orthorhombic MnCoPtNi [Pmmm] by MACE-MPA-0 (machine-learned potential) → V/N 13 Å3/atom
Pb2SnSe2Te [Immm] by HSE06 → calculated VBM–CBM gap 0.2 eV
orthorhombic Co3Pd [Imm2], -3.6% (010) biaxial strain by PBEsol → unit-cell edge length a 2.472 Å, unit cell dimension b 8.383 Å, lattice parameter c 4.241 Å, density 10.70 g/cc, average nearest-neighbour interatomic distance 2.448 Å, minimum first-shell distance around Pd 2.437 Å
cubic W [Im-3m] by LDA → V/N 15 Å3/atom [measured: volume 15.85 Å³/atom (298 K, diffraction)]
Cd4SeTe3 [Cm], -2.4% biaxial strain in the (100) plane by PW91 → V/N 34 Å3/atom
CoCrCl6, ultrathin sheet by LDA → electron affinity χ 5.4 eV
tetragonal BaFe2PAs [I4mm], -1.5% (110) biaxial strain by PBEsol → unit-cell edge length a 3.819 Å, lattice parameter c 12.08 Å, density 6.691 g/cc, average nearest-neighbour interatomic distance 2.411 Å, minimum first-shell distance around Ba 3.261 Å, longest Ba–neighbour distance in the first coordination sphere 4.167 Å
tetragonal ZnCr2O4 [I41/amd], +0.75% (001) biaxial strain by PBEsol → V/N 10 Å3/atom [measured: unstrained ZnCr2O4 (Fd-3m): volume 10.32 Å³/atom (298 K, diffraction)]
hcp Re, [1-100] axis strained uniaxially by +1.6% by r2SCAN → wavenumber of the lowest-lying optical phonon at the Brillouin zone centre (negative if imaginary) 38.37 cm-1
orthorhombic ScBN2 [Pmmn], lattice fixed to that of AlBN2 by rev-vdW-DF2 → calculated E_g (direct) 1.094 eV
orthorhombic Hf2VNbO8 [Pmm2] by r2SCAN → N(E) within ~0.4 eV of E_F 0.167 states/eV per atom, spin polarization near the Fermi level 69.62 %, maximum site-projected spin moment 1.771 μB
cubic PbMoO3 [Pm-3m], at p = 20 GPa by LAK → N(E) within ~0.2 eV of E_F 0.382 states/eV per atom
monoclinic NbWMo2 [Pm], -1.5% (001) biaxial strain by PET-OMAD-S (machine-learned potential) → energy relative to the unstrained structure 7.247 meV per atom, average of the two in-plane principal stresses (tension taken as positive) -4.862 GPa
ZrS2, ultrathin sheet, lattice fixed to that of TiS2 by HSE06 → calculated VBM–CBM gap 0.8 eV
hexagonal LiCuS [P63/mmc] by PBE → electron band mass 0.16 mₑ
hexagonal Ge3Hf3N8 [P-6], at p = 10 GPa by mBJ → calculated VBM–CBM gap 2.1 eV
hexagonal WMoSe2Te2 [P-6m2], -0.75% (0001) biaxial strain by LDA → harmonic average of the effective mass of holes over crystal directions 0.536 mₑ
bcc Ca by PET-MAD-S 1.6 (machine-learned potential) → V/N 43 Å3/atom [measured: Ca (Fm-3m): volume 43.63 Å³/atom (299 K, diffraction)]
C [R-3] by non-SCC DFTB (tight binding) → Debye temperature Θ_D from the average sound velocity 1989 K [measured: C (diamond, Fd-3m): Debye temperature 1840 K (approximate value)]
trigonal Ge2Al2O5 [P-3m1] by rVV10 → heat of formation -1.9 eV per atom
hexagonal SiC [P-6m2] by PBEsol → heat of formation 1.0 eV per atom [measured: SiC (phase not stated): formation enthalpy -15 kcal/mol (298 K)]
HfZrSe3Te [P21/m] by PBE+D3(BJ) → N(E) within ~0.4 eV of E_F 0.201 states/eV per atom
tetragonal BaSrTi2O6 [P4/mmm], [001] axis strained uniaxially by -1.5% by PET-OMat-S (machine-learned potential) → V/N 13 Å3/atom
HfPtS4 [P2/m] by rev-vdW-DF2 → calculated VBM–CBM gap 0.7 eV
SnZnSSe, ultrathin sheet, +2% in-plane uniaxial strain perpendicular to the shortest lattice vector by LAK (remark: doubtful) → ionization potential (IP) 5.0 eV
Ge2Si [P3m1], +4.5% biaxial strain in the (0001) plane, other dimensions held by SevenNet-l3i5 (machine-learned potential) → energy relative to the unstrained structure 43.15 meV per atom, average of the two in-plane principal stresses (tension taken as positive) 6.067 GPa
cubic CsRbPtI6 [F-43m], -2.4% equibiaxial strain in (111), other strain components zero by CHGNet 0.3.0 (machine-learned potential) → energy relative to the unstrained structure 3.325 meV per atom, average of the two in-plane principal stresses (tension taken as positive) -0.570 GPa
monoclinic Cd3SSe2 [Cm], [001] axis strained uniaxially by -1% by r2SCAN → longest Se–neighbour distance in the first coordination sphere 2.671 Å, strain averaged over the two transverse directions 0.322 %
tetragonal Cs2AgBiBr6 [P4/mmm], P4/mmm chemical order, 67% hetero-pairs by MACE-MPA-0 (machine-learned potential) → V/N 39 Å3/atom
cubic CsPbF3, +1.5% (001) biaxial strain by HSE06@PBE → calculated E_g (direct) 4.043 eV
ZrPt3Se8 [C2/m], +3% uniaxial strain along [001] by PBE+D3(BJ) → V/N 21 Å3/atom
ScInAl2N4 [Pm] by PBE → V/N 13 Å3/atom